Simulation summary

Within vdW-DF3-opt2, rhombohedral Hg₂Cd₂S₃Te in R3m, no. 160 is found to have a formation enthalpy of -0.4 eV atom⁻¹.
Co2Sn2Ge in P-3m1 (on the lattice of Co2Al2Ge) was studied in optB88-vdW, where its DOS near EF (about ±0.2 eV) equals 0.359 states/eV per atom.
Within r2SCAN, rhombohedral Ba₂PtSe in R3̄m, no. 166 is found to have an atomic volume of 35 Å3/atom.
Within r2SCAN, cubic Li₂RhSb in F4̄3m, no. 216 (remark: doubtful: two programs disagree under PBEsol) is found to have a bulk resistivity at room temperature of 16 μΩ-cm.
tetragonal TiNbWAl in I4/mmm, no. 139 was studied in HSE06, where its calculated E_gap equals 0.0 eV.
tetragonal YZrSb in P4/nmm, no. 129 was studied in PET-MAD-S 1.6 (machine-learned potential), where its maximum zone-centre phonon frequency ω_max of the modelled cell equals 221.2 cm-1.
Within HSE06, hexagonal Hf₄AuN₂S in P6̄m2, no. 187 is found to have an atomic volume of 15 Å3/atom.
Measurements on CaTiO3 (Pnma) find a volume of 11.17 Å³/atom (298 K, diffraction). Within r2SCAN, rhombohedral CaTiO₃ in R3̄, no. 148 is found to have an atomic volume of 12 Å3/atom.
HfZr3O8 in P1 was studied in MACE-MPA-0 (machine-learned potential), where its G_VRH equals 80.75 GPa, its Young's modulus E in the Hill approximation equals 212.4 GPa, its maximum zone-centre phonon frequency ω_max of the modelled cell equals 692.8 cm-1, its excess enthalpy over a mechanical mixture of P21/c HfO₂ and P21/c ZrO₂ equals 1.078 meV atom⁻¹, its ν (Hill average) equals 0.315 and its speed of sound (longitudinal, polycrystalline) equals 6.735 km/s.
monoclinic Na₂CdSiSeTe₃ in Cm, no. 8 was studied in r2SCAN+rVV10+SOC, where its atomic volume equals 30 Å3/atom.
Within PET-OMat-S+D3(BJ) (machine-learned potential), rhombohedral CdHgZn₃S₅ in R3m, no. 160 (remark: without LO-TO splitting) is found to have a highest Γ-point phonon frequency of 342 cm-1.
In experiments on SrF2 (Fm-3m), the formation enthalpy is -1217.7 kJ/mol (298 K). cubic SrF₂ (initial structure: fluorite) was studied in r2SCAN, where its formation enthalpy equals -4.3 eV atom⁻¹.
rhombohedral CdZn₄SSe₄ in R3m, no. 160 was studied in Stillinger-Weber (force field), where its G_VRH equals 30.71 GPa, its Young's modulus E in the Hill approximation equals 79.88 GPa, its elastic constant C11 equals 109.1 GPa, its elastic constant C12 equals 46.38 GPa, its elastic constant C13 equals 43.57 GPa and its elastic constant C33 equals 115.5 GPa.
Within Stillinger-Weber (force field), monoclinic Cd₃Zn₃S₂Te₄ in Cm, no. 8 (+1.5% (001) biaxial strain) is found to have a softest optical mode frequency at q = 0 (negative if unstable) of 51.86 cm-1.
orthorhombic Ag₃Si in Cmmm, no. 65 was studied in PBEsol (remark: doubtful), where its Fermi-surface average of vF equals 9.334 10⁵ m/s.
orthorhombic Ta₂Al₃Co₃ in C222, no. 21 was studied in PBEsol, where its formation enthalpy equals -0.2 eV atom⁻¹.
Within HSE06, double perovskite Ba₂ZnWO₆ (+2.4% (110) biaxial strain) is found to have a density of 7.454 g/cm³, a mean nearest-neighbour distance of 2.129 Å, a shortest O–neighbor distance in the first coordination shell of 1.925 Å, a maximum first-shell bond length around oxygen of 2.230 Å and a lattice strain Δd/d0 of the (110) planes of -1.631 %.
Within PBEsol, trigonal Ir₂Al₃ in P3̄m1, no. 164 is found to have a softest optical mode frequency at q = 0 (negative if unstable) of 130.8 cm-1.
orthorhombic Cl in Fmmm, no. 69 (P = 2 GPa) was studied in SevenNet-0+D3(BJ) (machine-learned potential) (remark: doubtful: it relaxed to a cell whose proportions differ from the given one's by over 8%), where its softest optical mode frequency at q = 0 (negative if unstable) equals -81.75 cm-1.
Within SevenNet-l3i5 (machine-learned potential), tetragonal WNi₃ in I4/mmm, no. 139 is found to have an atomic volume of 12 Å3/atom.
Within AFQMC, rhombohedral Ca₂SeTe in R3m, no. 160 is found to have a cohesion energy of 3.891 eV atom⁻¹.
Within LAK, tetragonal ScNb₂Al in P4/mmm, no. 123 (remark: doubtful: the average over energy may be far from the value at the Fermi level itself, and can even change the other way) is found to have a DOS near EF (about ±0.2 eV) of 0.641 states/eV per atom.
rhombohedral V₃IrGeSi₃ in R3, no. 146 was studied in HSE06, where its atomic volume equals 13 Å3/atom.
Within PBEsol+DMFT, tetragonal WV₂ in I4₁/amd, no. 141 is found to have a max. long-lived d moment (PM state) of 0.101 Bohr magnetons, a max. d-shell μ_inst of 1.837 Bohr magnetons and a mass enhancement m*/m of 1.157.
Within LDA, monoclinic IrRh₂P₃I₅Cl in Cm, no. 8 is found to have a formation enthalpy of -0.6 eV atom⁻¹.
Within HISS, tetragonal MgAu₂SnTe₄ in I4̄, no. 82 is found to have a calculated E_gap of 0.5 eV.
rhombohedral TlInBi₂S₄ in R3̄m, no. 166 (2:2 superlattice) was studied in AM05, where its formation enthalpy equals -0.5 eV atom⁻¹.
Within r2SCAN, orthorhombic BaSrCu₃O₅ in Amm2, no. 38 (-2% (001) biaxial strain) is found to have a DOS near EF (about ±0.2 eV) of 0.313 states/eV per atom, an E_strain of 5.610 meV atom⁻¹ and a mean in-plane stress σ∥ (positive = tensile) of -3.105 GPa.
Within AM05, tetragonal Mg₂SiGeBi₄ in I4̄, no. 82 is found to have an elastic constant C44 of 18.36 GPa, a ν (Hill average) of 0.334, a speed of sound (longitudinal, polycrystalline) of 2.985 km/s, a polycrystalline transverse sound velocity of 1.489 km/s and a ΘD (elastic) of 153.6 K.
orthorhombic V₃Cu in Cmmm, no. 65 was studied in HSE06 (remark: doubtful: it includes the strain energy of another functional's geometry), where its formation enthalpy equals 0.0 eV atom⁻¹.
cubic HfRu₃B in Pm3̄m, no. 221 was studied in PBEsol, where its ν (Hill average) equals 0.252, its speed of sound (longitudinal, polycrystalline) equals 6.243 km/s, its polycrystalline transverse sound velocity equals 3.595 km/s and its ΘD (elastic) equals 499.1 K.
Within HSE06, tetragonal InO in I4/mmm, no. 139 is found to have a calculated E_gap of 1.6 eV.